Calculated properties

We ran PBEsol on MoRbF₆ (R3̄, no. 148) and found that its lowest ω_opt(Γ) (< 0 if imaginary) is 36.30 cm-1. As measured, unstrained MgSe (zinc blende, F-43m) has a band gap of 4.05 eV (300 K). We ran PBEsol on NaCl-type magnesium selenide (uniaxially strained by -3% along [111]) and found that its calculated band gap is 1.53 eV. We ran DD-PBE0 on NbCsTeO₆ (P312, no. 149) and found that its calculated min. direct gap is 4.830 eV. When Hf₃B₄ (Immm, no. 71) is calculated with PBEsol, the ΔHf is -0.91 eV atom⁻¹. We ran LDA on cuprite dicopper oxide and found that its lowest ω_opt(Γ) (< 0 if imaginary) is 54.65 cm-1. When dipotassium sulfide (Pnma, no. 62) is calculated with r2SCAN, the lowest ω_opt(Γ) (< 0 if imaginary) is 43.78 cm-1, the mean electronic dielectric constant ε∞ is 3.186 and the zero-frequency electronic refractive index (directional average) is 1.785. When BeZn2HgTe4 (P-42m) is calculated with PBEsol, the cell volume per atom is 27.8 Å³ per atom. When AgCu₂Hf₃ (Cmm2, no. 35) is calculated with r2SCAN, the average nearest-neighbor distance around Ag (CN = 9) is 2.795 Å. When Ga4P3Bi (R3m) is calculated with HSE06 (remark: doubtful: it includes the strain energy of another functional's geometry), the ΔHf is -0.30 eV atom⁻¹. When InWN3 (P21/m) is calculated with PBEsol (remark: doubtful), the conduction-band effective mass is 0.93 m_e. When IrNaK₂H₆ (Fm3̄m, no. 225) (+1.6% biaxial (110) strain at constant perpendicular cell length) is calculated with r2SCAN, the lowest ω_opt(Γ) (< 0 if imaginary) is 114.7 cm-1, the mean electronic dielectric constant ε∞ is 3.197 and the zero-frequency electronic refractive index (directional average) is 1.788. We ran LDA on stannite SnHgCu₂Te₄ (remark: without LO-TO splitting) and found that its top zone-centre optical mode is 189 cm-1. We ran r2SCAN on Mg2La (Fd-3m) (on the lattice of Mg2Y) (remark: without LO-TO splitting) and found that its top zone-centre optical mode is 335 cm-1. We ran r2SCAN on Nb2CrMo3 (R-3m) and found that its ΔHf is 0.12 eV atom⁻¹. We ran PBEsol+DMFT on CoFeMn₂Ba₂P₄ (C222, no. 21) and found that its largest screened d-shell local moment in the paramagnetic phase is 0.677 μB, its largest equal-time local magnetic moment of any d shell is 2.058 μB and its quasiparticle mass renormalization is 1.570. We ran DD-r²SCANH on GaCd₂AgTe₄ (I4̄2m, no. 121) (biaxially strained by +1% in the (001) plane) and found that its calculated min. direct gap is 1.492 eV. We ran PBEsol on Au₂Ta₃ (I4/mmm, no. 139) and found that its density of states N(E) averaged over approximately EF ± 0.4 eV is 0.592 states/eV per atom. When InAuIrZr (F4̄3m, no. 216) is calculated with optB88-vdW, the density of states N(E) averaged over approximately EF ± 0.2 eV is 0.651 states/eV per atom and the mean Fermi velocity ⟨vF⟩ is 4.635 10⁵ m/s. Experiment gives unstrained Mg2Si (Fm-3m) a volume of 21.34 Å³/atom (diffraction). When Mg2Si (Fm-3m) (-3.6% uniaxial strain along [001]) is calculated with PET-MAD-S 1.6 (machine-learned potential), the cell volume per atom is 20.6 Å³ per atom. Experimentally, unstrained GaN (zincblende, F-43m) has a band gap of 3.3 eV (0 K, direct). When cubic gallium(III) nitride (strained +3% in shear between [110] and [001]) is calculated with HSE06, the calculated min. direct gap is 2.890 eV. When Ca3AlO (Pm-3m) is calculated with MACE-MPA-0 (machine-learned potential), the Voigt–Reuss–Hill shear modulus is 29.80 GPa, the E_VRH is 74.29 GPa, the C11 is 69.85 GPa, the C12 is 38.27 GPa, the C44 is 45.54 GPa and the isotropic Poisson ratio (VRH) is 0.246. We ran MS1 on Ti6Ga2O (Fm-3m) and found that its cell volume per atom is 14.9 Å³ per atom. We ran r2SCAN on AlGaNP (Pmc2₁, no. 26) (remark: without LO-TO splitting) and found that its top zone-centre optical mode is 707 cm-1. We ran HSE06 on PbZrCaSrO₆ (R3, no. 146) (uniaxially strained by +1.6% along [11̄00]) and found that its calculated band gap is 3.83 eV. When HfTiZnIn (P4mm) is calculated with PET-OMAD-S (machine-learned potential), the C44 is 78.24 GPa, the isotropic Poisson ratio (VRH) is 0.303, the polycrystalline longitudinal elastic wave velocity vl is 4.282 km s⁻¹, the vt (polycrystal) is 2.277 km s⁻¹ and the Debye temperature from elastic constants is 289.6 K. We ran SCAN on Mg₄SrRb (F4̄3m, no. 216) (remark: doubtful) and found that its density of states N(E) averaged over approximately EF ± 0.2 eV is 0.786 states/eV per atom. When PtSc₂O₂ (I4/mmm, no. 139) is calculated with PBEsol (remark: doubtful), the density of states N(E) averaged over approximately EF ± 0.2 eV is 0.036 states/eV per atom. We ran HSE06 on CuCd₅ (P4/mmm, no. 123) (remark: doubtful: it relaxed to a cell whose proportions differ from the given one's by over 8%) and found that its calculated band gap is 0.00 eV. When α-Sn (Fd-3m) (-2.4% biaxial strain in the (001) plane) is calculated with r2SCAN, the density of states N(E) averaged over approximately EF ± 0.2 eV is 0.029 states/eV per atom, the elastic strain energy is 9.327 meV atom⁻¹ and the mean in-plane stress (negative in compression) is -1.820 GPa. We ran HSE06 on Ga₇P₂N₃Sb₂ (R3m, no. 160) and found that its calculated band gap is 0.00 eV. We ran HSE06 on Hf₃CN₂ (P3̄m1, no. 164) and found that its density of states N(E) averaged over approximately EF ± 0.2 eV is 0.223 states/eV per atom. When PtS₂Cl₂ (C2/m, no. 12) (uniaxially strained by +2.4% along [010]) is calculated with rVV10, the lowest ω_opt(Γ) (< 0 if imaginary) is 97.24 cm-1.